DFT-PBEsol predicts that Ag incorporated on the Li sublattice in rock-salt lithium fluoride (1 in 16) has a substitution energy E_sub of 5.59 eV.
DFT-PBE predicts that the (10-10) surface of wurtzite CdTe (P63mc) (16.2 Å film) has a surface energy of 0.18 J/m^2.
AM05 predicts that hcp elemental magnesium has a V/N of 22.6 Å3/atom. In experiments on Mg (P63/mmc), the volume is 23.79 Å³/atom (diffraction).
PET-OMAD-S (machine-learned potential) predicts that Zr3WRu2Si3 (Amm2, no. 38) has a G_H of 98.23 GPa, a Young's modulus (Voigt–Reuss–Hill average) of 250.4 GPa and a ν_VRH of 0.275.
DFT-PBEsol predicts that TaWGe2Si2 (Amm2, no. 38) has a density of states within about 0.2 eV of the Fermi energy of 0.258 states/eV per atom.
DFT-PBEsol predicts that Sn6MgZnO8 (P1) has a formation energy per atom of -1.45 eV per atom.
DFT-PBEsol gives the (110) surface of Heusler MnNi2Al (4.0 Å film) a total magnetic moment per atom of 1.11 μ_B/atom.
r2SCAN+rVV10 predicts that I incorporated on the Se sublattice (next to 3 Hf) in TaHfSe4 (P-6m2, no. 187) (1 in 16) (remark: doubtful: it includes the strain energy of another functional's geometry) has a substitution energy E_sub of 0.05 eV.
HSE03 gives In2GaAlSbAs3 (Pmm2) (remark: doubtful: it includes the strain energy of another functional's geometry) a mixing energy relative to In2GaAlSb4 and In2GaAlAs4 in the Pmm2 structure of 10.46 meV per atom.
DFT-PBEsol gives a neutral missing O atom (next to 3 Al and 1 Cu) in Cu2GaAlO4 (P-3m1, no. 164) (32-atom cell, from the pure elements) an energy of formation of 5.73 eV.
SevenNet-l3i5 (machine-learned potential) predicts that the (110) surface of Fe3Al (Fm-3m) (8.1 Å film) has a surface energy of 1.49 J/m^2.
PBE+D3 predicts that a two-dimensional structure of ordered Sb2Se1.5Te1.5 (Pm, no. 6) (3 layers) (remark: doubtful) has an electron affinity χ of 4.95 eV.
DFT-PBEsol gives the (11-20) surface of ordered Cd0.5Zn0.5Se (P3m1, no. 156) (8.4 Å film) a theoretical direct band gap of 1.649 eV. Experiment gives bulk Cd0.5Zn0.5Se (alloy, F-43m) a band gap of 2.1 eV (experimental value quoted from Adachi's 2009 compilation).
DFT-PBEsol gives Si incorporated on the As sublattice (site 1 of 4) in ordered InP0.2As0.8 (Cm, no. 8) (1 in 12) a theoretical gap between the highest occupied and lowest unoccupied levels of 0.000 eV.
DFT-PBE predicts that ordered Ga0.5In1.5O3 (Cm, no. 8) has an effective mass of electrons of 0.17 m0.
DFT-PBEsol gives the (010) surface of ZrRuSi2 (Pmc2_1, no. 26) (14.1 Å film) an average nearest-neighbor distance of 2.493 Å, a separation of the film's two opposite outermost atomic planes of 13.03 Å and a minimum atomic pair distance r_min of 2.414 Å.
DFT-PBEsol gives TiTaVMoSi8 (Pmm2) (remark: doubtful: it includes the strain energy of another functional's geometry) a mixing energy relative to TiTa2MoSi8 and TiV2MoSi8 in the Pmm2 structure of 2.193 meV per atom.
DFT-PBE predicts that anti-CdCl2-type Cs2O (R-3m) (remark: doubtful: it relaxed to a cell whose proportions differ from the given one's by over 8%) has a V/N of 40.2 Å3/atom. In experiments on Cs2O (R-3m), the volume is 33.10 Å³/atom (diffraction).
PBE+SOC gives the (0001) surface of trigonal tellurium (P3_121, no. 152) (17.9 Å film) (remark: doubtful: it includes the strain energy of another functional's geometry) a surface energy of 0.43 J/m^2.
LDA (VWN) gives hcp cobalt metal (P6_3/mmc, no. 194) a total magnetic moment per atom of 1.55 μ_B/atom. Experiment gives it a saturation moment per atom of 1.72 μB (bulk).
vdW-DF-cx gives a two-dimensional structure of BiSbBr6 (C2, no. 5) (1 layer) an electron affinity χ of 4.29 eV.
DFT (LDA) predicts that the (110) surface of B2 NiAl (Pm-3m) (16.2 Å film) has a surface energy of 1.95 J/m^2.
DFT-PBE gives the (010) surface of MnIrSi (Pnma, no. 62) (5.8 Å film) a total magnetic moment per atom of 1.26 μ_B/atom.
PBE0+D3(BJ)-ATM gives a (110) slab of caesium chloride (about 14 Å thick, with Br for the outermost Cl) an IP of 6.38 eV.
DFT (LDA) predicts that SnPb2GeSe4 (P4/mmm) has a V/N of 25.7 Å3/atom.
DFT-PBE gives the (100) surface of SrAgSeF (P4/nmm, no. 129) (4.2 Å film) a theoretical band-gap energy of 1.06 eV.
DFT-PBEsol gives B1 lithium bromide a mean clamped-ion dielectric constant of 3.564, an isotropically averaged refractive index n(λ → ∞) of 1.888 and a birefringence n_∥ − n_⊥ relative to the optic axis of 0.000. As measured, it has an electronic permittivity of 3.17 and a refractive index of 1.783 (cubic, single crystal, at 589 nm, 298 K).
PBE+D3(BJ) gives a neutral N interstitial in InGaAlN3 (P3m1, no. 156) (36-atom cell) a theoretical widest DOS gap near the Fermi level E_F of 0.427 eV and a theoretical gap between the highest occupied and lowest unoccupied levels of 0.427 eV.
r2SCAN+rVV10 predicts that I incorporated on the Se sublattice (next to 1 Mo and 2 W) in TaWMo2Se8 (Pmm2, no. 25) (1 in 16) (remark: doubtful: it includes the strain energy of another functional's geometry) has a substitution energy E_sub of 1.07 eV.
DFT (LDA) predicts that Bi incorporated on the Ge sublattice (site 2 of 2) in ScGe2SbTe5 (P3m1, no. 156) (1 in 8) (remark: doubtful: it includes the strain energy of another functional's geometry) has a substitution energy E_sub of 0.54 eV.
DFT-PBEsol gives Sc6InSnC2 (Fm-3m, no. 225) a theoretical band-gap energy of 0.00 eV.
DFT-r2SCAN predicts that a two-dimensional structure of Sn2GeTe6 has a density of states within about 0.4 eV of the Fermi energy of 0.507 states/eV per atom.